{"compound": "orthorhombic ordered Hf0.2Ti0.8N", "space_group": "#71", "system": "under +2.4% shear between [010] and [001]", "method": "GFN1-xTB (tight binding)", "strain energy [meV per atom]": 1.681, "tangential stress [GPa]": 2.390}
{"compound": "trigonal Al3AsP2", "space_group": "#156", "system": "(0001) in-plane biaxial strain of -2.4%", "method": "GGA-PBEsol", "static k value": 11}
{"compound": "hexagonal ordered CdS0.5Se0.5", "space_group": "#187", "system": "(0001) in-plane biaxial strain of +2.4%", "method": "PBEsol+D3(BJ)", "calculated direct band gap [eV]": 0.272}
{"compound": "monoclinic NbSi4W", "space_group": "#12", "system": "(100) in-plane biaxial strain of +1.5%", "method": "GGA-PBE", "length of lattice vector a [angstrom]": 8.641, "unit cell dimension b [angstrom]": 3.305, "lattice parameter c [angstrom]": 6.614, "calculated density [g/cm^3]": 7.397, "mean nearest-neighbor separation [angstrom]": 2.654, "minimum first-shell distance around Si [angstrom]": 2.646}
{"compound": "tetragonal O2PbSeTi", "space_group": "#123", "method": "LDA", "formation energy from the elements [eV/atom]": -1.8}
{"compound": "rhombohedral CdO6Se2Tl2", "space_group": "#166", "method": "PW91", "remark": "doubtful: it includes the strain energy of another functional's geometry", "formation energy from the elements [eV/atom]": -0.9}
{"compound": "monoclinic Al3In2N7Sc2", "space_group": "#8", "system": "(001) in-plane biaxial strain of -0.75%", "method": "GGA-PBEsol", "length of lattice vector a [angstrom]": 9.597, "unit cell dimension b [angstrom]": 4.397, "lattice parameter c [angstrom]": 6.964, "calculated density [g/cm^3]": 5.707, "mean nearest-neighbor separation [angstrom]": 2.055, "minimum first-shell distance around In [angstrom]": 2.200}
{"compound": "trigonal HgPt2Se3", "space_group": "#164", "experiment": "HgPt2Se3 (C2/m): volume 23.82 Å³/atom (diffraction)", "method": "r²SCAN", "cell volume per atom [Å^3/atom]": 22}
{"compound": "tetragonal O2PbZn", "space_group": "#99", "system": "at the lattice parameters of SnZnO2", "method": "LDA", "calculated VBM–CBM gap [eV]": 1.1}
{"compound": "rock-salt lead(II) telluride", "space_group": "#225", "system": "+2% equibiaxial strain in (001), other strain components zero", "experiment": "unstrained PbTe (Fm-3m): band gap 0.19 eV (12 K)", "method": "GW (G0W0 from PBEsol)", "calculated VBM–CBM gap [eV]": 1.1}
{"compound": "Ba2Mg2CoF10", "space_group": "C2/m", "method": "PBE+U", "length of lattice vector a [angstrom]": 18.71, "unit cell dimension b [angstrom]": 6.010, "lattice parameter c [angstrom]": 7.969, "cell angle beta (conventional cell) [degrees]": 111.4}
{"compound": "monoclinic ordered Sn0.25Ge0.75Se", "space_group": "#8", "system": "under +6.75% shear between [001] and [010]", "method": "RPBE", "strain energy [meV per atom]": 10.49, "tangential stress [GPa]": 1.882}
{"compound": "cubic nickel monoaluminide", "space_group": "#198", "method": "GGA-PBE", "lowest optical phonon frequency at Γ (imaginary shown as negative) [cm⁻¹]": 154.5}
{"compound": "ZrTi5", "space_group": "P-6m2", "method": "r²SCAN", "calculated VBM–CBM gap [eV]": 0.0}
{"compound": "trigonal Cd2Mg2S3Se", "space_group": "#156", "method": "GGA-PBEsol", "CBM effective mass [mₑ]": 0.18}
{"compound": "tetragonal O6Pb2SnZr", "space_group": "#123", "method": "GGA-PBEsol", "CBM effective mass [mₑ]": 0.28}
{"compound": "δ-AuSn", "space_group": "#194", "system": "under 2 GPa pressure", "experiment": "AuSn (NiAs type, P63/mmc) at ambient pressure: density 11.6 g/cm³; AuSn (hP4, P63/mmc) at ambient pressure: a = 4.322, c = 5.523 Å", "method": "GGA-PBEsol", "length of lattice vector a [angstrom]": 4.302, "lattice parameter c [angstrom]": 5.510, "calculated density [g/cm^3]": 11.87, "mean nearest-neighbor separation [angstrom]": 2.798, "minimum first-shell distance around Au [angstrom]": 2.755, "largest Au–ligand distance in the first coordination shell [angstrom]": 2.840}
{"compound": "cubic ruthenium monosilicide", "space_group": "#225", "system": "under 4.5 GPa pressure", "method": "r²SCAN", "H − H(P213) [meV per atom]": 748.4}
{"compound": "monoclinic Au3Hg2", "space_group": "#12", "method": "GGA-PBEsol", "calculated density [g/cm^3]": 17.84, "mean nearest-neighbor separation [angstrom]": 2.896, "length of lattice vector a [angstrom]": 9.200, "unit cell dimension b [angstrom]": 4.159, "lattice parameter c [angstrom]": 6.592, "cell angle beta (conventional cell) [degrees]": 132.9}
{"compound": "trigonal CGeSiSn", "space_group": "#156", "method": "BLYP+SOC", "density of states within about 0.4 eV of the Fermi energy [states/eV per atom]": 0.290}
{"compound": "trigonal Pb3S2Se", "space_group": "#164", "system": "uniaxial strain ε = +0.75% along [11-20]", "method": "HSE06@PBE", "calculated VBM–CBM gap [eV]": 0.6}
{"compound": "AuCu2Ti", "space_group": "F-43m", "method": "r2SCAN+rVV10", "density of states within about 0.2 eV of the Fermi energy [states/eV per atom]": 0.793, "mean Fermi velocity ⟨v_F⟩ [10⁵ m/s]": 3.377}
{"compound": "Pd3NiGe2Si2", "space_group": "Pm", "system": "+1% biaxial strain in the (001) plane", "method": "MACE-MPA-0 (machine-learned potential)", "cell volume per atom [Å^3/atom]": 15}
{"compound": "Fe3Co8Pd", "space_group": "P2/m", "method": "GGA-PBEsol", "calculated VBM–CBM gap [eV]": 0.0}